Calculated properties

α-GeTe [R3m], -1% biaxial strain in the (0001) plane by DFT-PBEsol => atomic volume 25.9 Å³/atom [observed: unstrained GeTe (Fm-3m): volume = 27.27 Å³/atom (diffraction)]
rock-salt CaS [Fm-3m], biaxial ε_∥ = +1.5%, (001) plane by PBEsol on HSE06 bands+SOC => directionally averaged electron mobility at 300 K 70.09 cm²/(V s), average electron mobility in the strained plane at 300 K 72.72 cm²/(V s), μ_e at 300 K (⊥ strained plane) 64.84 cm²/(V s)
Al2AsSb [P-4m2], at a pressure of 4 GPa by DFT-PBEsol (remark: without LO-TO splitting) => top zone-centre optical mode 375 cm⁻¹
L10 ZnPt [P4/mmm] by PET-OMAD-S (machine-learned potential) => K_0 187 GPa